Computed values

CaYAlO4 [I4mm] by DFT-HSE06 => calculated band gap 5.1 eV
Eu₂CoAl₆ [No. 225] by DFT-PBE => calculated band gap 0.0 eV
NaZnSb [P63mc] by DFT-HSE06 => calculated band gap 0.6 eV
Ca₃SnS₄ [No. 31] by DFT-HSE06 => calculated band gap 1.4 eV
Fe₃UO₆ [No. 148] by DFT-HSE06 => calculated band gap 0.9 eV
Rb₂PtS₂ [No. 71] by DFT-HSE06 => calculated band gap 2.4 eV
Nb2W5Co6 [R3m] by DFT-r2SCAN => calculated band gap 0.0 eV
GdLuO₃ [No. 8] by DFT-HSE06 => calculated band gap 5.3 eV
rhombohedral PrZnPO by DFT-PBE (remark: 4f levels left out) => calculated band gap 1.1 eV
LaIrPtAl₂ [No. 107] by DFT-PBE => calculated band gap 0.0 eV
YBiAl₃Se₅ [No. 162] by DFT-HSE06 => calculated band gap 1.5 eV
Tl₂HgF₆ [No. 166] by DFT-HSE06 => calculated band gap 2.2 eV
MgTi₂TaN₅ [No. 8] by DFT-HSE06 => calculated band gap 2.3 eV
HgSi₂Cl₆ [No. 148] by r2SCAN+D4 => calculated band gap 3.6 eV
calcium acetylide [No. 205] by DFT-HSE06 => calculated band gap 4.6 eV
NaCl-type rubidium iodide by DFT-HSE06 => calculated band gap 4.9 eV; vs experimental value: band gap 6.2 eV (at an uncertain temperature)
KVMoCl₆ [No. 1] by r2SCAN+U+rVV10 => calculated band gap 2.7 eV
Nb₉O₁₈I₁₀ [No. 2] by DFT-HSE06 => calculated band gap 1.7 eV
thallium(I) perrhenate [No. 141] by DFT-HSE06 => calculated band gap 4.3 eV
EuMgPd₂ [No. 194] by DFT-PBE => calculated band gap 0.0 eV
Cs₂SrCaBi₂ [No. 11] by DFT-r2SCAN => calculated band gap 1.5 eV
Tl2HgF4 [Cmmm] by DFT-HSE06 => calculated band gap 2.7 eV
CsBaAu₃Sb₂ [No. 166] by DFT-HSE06 => calculated band gap 0.3 eV
HfTaC [No. 156] by rev-vdW-DF2 => calculated band gap 0.0 eV